DFT results

formula & symmetry & case & theory & bulk modulus B_0 [GPa] & measured \\
\hline
HfZr5N6 & C2/m & - & MACE-MPA-0 (machine-learned potential) & 254 & - \\
Nb4Co7Ge6 & Im-3m & - & SevenNet-0 (machine-learned potential) & 199 & - \\
In4TeSeS2 & P3m1 & - & DFT (LDA) & 36 & - \\
ordered Sn0.5Si0.5O2 & Cmmm & keeping the SnGeO4 lattice & CHGNet 0.3.0 (machine-learned potential) & 133 & - \\
In2GeSiO7 & Cm & - & SevenNet-l3i5 (machine-learned potential) & 132 & - \\
tetragonal RbTaO3 & - & - & DFT (LDA) & 192 & - \\
MgGeNAs & P3m1 & - & DFT-PBEsol & 71 & - \\
β-K2Hg3Sn2S8 & - & - & PET-OMat-S (machine-learned potential) & 14 & - \\
PtAgCu2 & Pmm2 & - & PET-OMat-S (machine-learned potential) & 140 & - \\
LuTaO4 & Cmmm & - & MACE-MPA-0 (machine-learned potential) & 182 & - \\
rocksalt AlAs & - & - & GFN1-xTB (tight binding) & 90 & AlAs (zincblende, F-43m): bulk modulus 74 GPa \\
rocksalt ScN & Fm-3m & - & DFT-PBE & 201 & bulk modulus 221 GPa (powder, synchrotron XRD in a diamond anvil cell to 53.9 GPa) \\
spinel CdCr2S4 & Fd-3m & - & SevenNet-l3i5 (machine-learned potential) & 77 & - \\
ordered AlSe0.5S0.5 & P63mc & - & PBEsol+D3 & 39 & - \\
La3ScO6 & R3 & - & SevenNet-l3i5 (machine-learned potential) & 110 & - \\
CaAg4Sb2 & R-3m & - & MACE-MPA-0 (machine-learned potential) & 49 & - \\
WS3 & P6/mmm & - & DFT-PBE & 73 & - \\
TiRuNiAl & P4mm & - & PET-OMat-S (machine-learned potential) & 178 & - \\
TiO2 & C2/c & - & DFT-PBEsol & 28 & TiO2 (rutile, P42/mnm): bulk modulus 206 GPa \\
MnFeCoNi & Pmm2 & - & MACE-MPA-0 (machine-learned potential) & 129 & - \\
Be2ZnCd3S6 & P1 & - & SevenNet-0+D3(BJ) (machine-learned potential) & 70 & - \\
MgGeO3 & R-3 & on the lattice of MgSnO3 & rigid-ion Morse (force field) & 77 & unstrained MgGeO3 (ilmenite, R-3): bulk modulus 195 GPa (diamond-anvil powder XRD) \\
Al4NPAs2 & I-4 & - & GFN1-xTB (tight binding) & 74 & - \\
CaCdCl4 & C2/m & - & PBEsol+D3 & 31 & - \\